First-principles data

| compound | space group | method | result | experimental value |
|---|---|---|---|---|
| heazlewoodite (Ni<sub>3</sub>S<sub>2</sub>) | - | r2SCAN+rVV10 | speed of sound for longitudinal waves 6.13 km s⁻¹; v<sub>T</sub> 3.22 km s⁻¹; Debye temperature (Θ<sub>D</sub>) 455 K | - |
| hexagonal ReB<sub>2</sub> | - | vdW-DF3-opt2 | speed of sound for longitudinal waves 7.50 km s⁻¹; v<sub>T</sub> 4.67 km s⁻¹; Debye temperature (Θ<sub>D</sub>) 729 K | Debye temperature 738 K (polycrystal, 300 K, from elastic constants, resonant ultrasound spectroscopy) |
| B1 AgCl | - | rVV10 | speed of sound for longitudinal waves 3.39 km s⁻¹; v<sub>T</sub> 1.26 km s⁻¹; Debye temperature (Θ<sub>D</sub>) 148 K | longitudinal speed of sound 3.114 km/s (rock salt, 295 K, Hill average of single-crystal elastic constants, ultrasonic pulse), transverse speed of sound 1.206 km/s (rock salt, 300 K, Hill average of single-crystal constants, ultrasonic pulse), Debye temperature 183 K (298 K, calorimetric, room temperature fit) |
| spinel Cr<sub>2</sub>CdSe<sub>4</sub> | Fd-3m | r2SCAN+D4 | speed of sound for longitudinal waves 4.46 km s⁻¹; v<sub>T</sub> 2.21 km s⁻¹; Debye temperature (Θ<sub>D</sub>) 260 K | Debye temperature 237 K (polycrystal, calorimetric, low-temperature heat capacity) |
| Al<sub>3</sub>Pd<sub>2</sub>Sm | P6/mmm | BLYP | speed of sound for longitudinal waves 4.96 km s⁻¹; v<sub>T</sub> 2.67 km s⁻¹; Debye temperature (Θ<sub>D</sub>) 334 K | - |
| layered perovskite RuSr<sub>2</sub>O<sub>4</sub> | I4/mmm | vdW-DF-cx | speed of sound for longitudinal waves 6.32 km s⁻¹; v<sub>T</sub> 3.36 km s⁻¹; Debye temperature (Θ<sub>D</sub>) 468 K | Debye temperature 414 K (polycrystal, calorimetric) |
| OsCa<sub>3</sub>LiO<sub>6</sub> | R-3c | DFT-r2SCAN | speed of sound for longitudinal waves 6.13 km s⁻¹ | - |
| hexagonal Sc3In | P63/mmc | r2SCAN+rVV10 | speed of sound for longitudinal waves 5.31 km s⁻¹; v<sub>T</sub> 3.12 km s⁻¹; Debye temperature (Θ<sub>D</sub>) 362 K | Debye temperature 343 K (from elastic constants, sound velocity) |
| orthorhombic V<sub>2</sub>C | - | PBE+D3 | speed of sound for longitudinal waves 8.55 km s⁻¹; v<sub>T</sub> 4.67 km s⁻¹; Debye temperature (Θ<sub>D</sub>) 706 K | VC0.5 (alloy, orthorhombic, Pbcn): Debye temperature 490 K (calorimetric) |
| GaP | - | LAK | speed of sound for longitudinal waves 6.32 km s⁻¹; v<sub>T</sub> 3.74 km s⁻¹; Debye temperature (Θ<sub>D</sub>) 445 K | longitudinal speed of sound 6.32 km/s (298 K), transverse speed of sound 3.75 km/s, Debye temperature 445 K (zincblende) |
| B2 CsI | - | vdW-DF3-opt2 | speed of sound for longitudinal waves 2.37 km s⁻¹; v<sub>T</sub> 1.39 km s⁻¹; Debye temperature (Θ<sub>D</sub>) 128 K | longitudinal speed of sound 2.225 km/s (CsCl type, 286 K, Hill average from single-crystal constants, ultrasonic pulse), transverse speed of sound 1.276 km/s (CsCl type, 286 K, Hill average from single-crystal constants, ultrasonic pulse), Debye temperature 124 K (single crystal, calorimetric, specific heat at 1.7-20 K) |
| rock-salt AgBr | - | DFT-PBEsol | speed of sound for longitudinal waves 3.12 km s⁻¹; v<sub>T</sub> 1.24 km s⁻¹; Debye temperature (Θ<sub>D</sub>) 144 K | longitudinal speed of sound 2.9 km/s, Debye temperature 140 K (calorimetric, fit at T near theta/2) |
| rock-salt NaF | - | r2SCAN+rVV10 | speed of sound for longitudinal waves 6.03 km s⁻¹; v<sub>T</sub> 3.55 km s⁻¹; Debye temperature (Θ<sub>D</sub>) 508 K | longitudinal speed of sound 5.666 km/s (isotropic speed), transverse speed of sound 3.33 km/s (cubic, single crystal, 298 K), Debye temperature 492 K (NaCl structure, from elastic constants, near 0 K) |
| K3Mo10O30 | C2/m | optB86b-vdW | speed of sound for longitudinal waves 4.90 km s⁻¹; v<sub>T</sub> 2.93 km s⁻¹; Debye temperature (Θ<sub>D</sub>) 366 K | K0.30MoO3 (alloy, C2/m): Debye temperature 320 K (calorimetric, low-temperature specific heat) |
| In<sub>3</sub>Yb | Pm-3m | revTPSS | speed of sound for longitudinal waves 3.43 km s⁻¹; v<sub>T</sub> 2.03 km s⁻¹; Debye temperature (Θ<sub>D</sub>) 234 K | - |
| Ti<sub>2</sub>GeC MAX phase | - | r2SCAN+D3 | speed of sound for longitudinal waves 7.63 km s⁻¹; v<sub>T</sub> 4.57 km s⁻¹; Debye temperature (Θ<sub>D</sub>) 638 K | Debye temperature 625 K (211 MAX phase, calorimetric) |
| Ga<sub>3</sub>Fe | P4<sub>2</sub>/mnm | vdW-DF-cx | speed of sound for longitudinal waves 5.46 km s⁻¹; v<sub>T</sub> 3.19 km s⁻¹; Debye temperature (Θ<sub>D</sub>) 420 K | Debye temperature 382 K (single crystal, calorimetric, T^3 term of heat capacity below 3 K) |
| L10 RhTi | - | AM05 | speed of sound for longitudinal waves 5.72 km s⁻¹; v<sub>T</sub> 2.55 km s⁻¹; Debye temperature (Θ<sub>D</sub>) 351 K | RhTi (phase not stated): Debye temperature 383 K (calorimetric) |
| K<sub>4</sub>Si<sub>23</sub> | Pm-3n | DFT (LDA) | speed of sound for longitudinal waves 7.83 km s⁻¹; v<sub>T</sub> 4.66 km s⁻¹; Debye temperature (Θ<sub>D</sub>) 570 K | Debye temperature 577 K (type-I clathrate) |
| Ag | - | vdW-DF2 | speed of sound for longitudinal waves 3.05 km s⁻¹; v<sub>T</sub> 1.32 km s⁻¹; Debye temperature (Θ<sub>D</sub>) 161 K | longitudinal speed of sound 3.65 km/s (isotropic), transverse speed of sound 1690 m/s (fcc), Debye temperature 220 K (fcc) |
| corundum-type Ti<sub>2</sub>O<sub>3</sub> | R-3c | vdW-DF3-opt2 | speed of sound for longitudinal waves 8.63 km s⁻¹; v<sub>T</sub> 4.38 km s⁻¹; Debye temperature (Θ<sub>D</sub>) 671 K | longitudinal speed of sound 8.523 km/s (α-Al2O3 type, 300 K, Hill average of single-crystal constants, ultrasonic pulse), transverse speed of sound 4.543 km/s (α-Al2O3 type, 296 K, Hill average of single-crystal constants, ultrasonic pulse), Debye temperature 689.6 K (α-Al2O3 type (trigonal), single crystal, 300 K, from elastic constants, from Hill average moduli, ultrasonic pulse) |
| YAG (Y3Al5O12) | Ia-3d | r2SCAN+D4 | speed of sound for longitudinal waves 8.65 km s⁻¹; v<sub>T</sub> 5.00 km s⁻¹; Debye temperature (Θ<sub>D</sub>) 749 K | longitudinal speed of sound 8.6 km/s (garnet, single crystal), transverse speed of sound 4.95 km/s (Voigt-Reuss-Hill average of measured elastic constants), Debye temperature 747 K (garnet, from elastic constants) |
| chalcopyrite CdSnP2 | I-42d | revPBE+D3 | speed of sound for longitudinal waves 4.56 km s⁻¹; v<sub>T</sub> 2.38 km s⁻¹; Debye temperature (Θ<sub>D</sub>) 268 K | Debye temperature 264 K (chalcopyrite) |
| rutile CrO<sub>2</sub> | P4<sub>2</sub>/mnm | revPBE+D3 | speed of sound for longitudinal waves 8.92 km s⁻¹; v<sub>T</sub> 4.84 km s⁻¹; Debye temperature (Θ<sub>D</sub>) 742 K | - |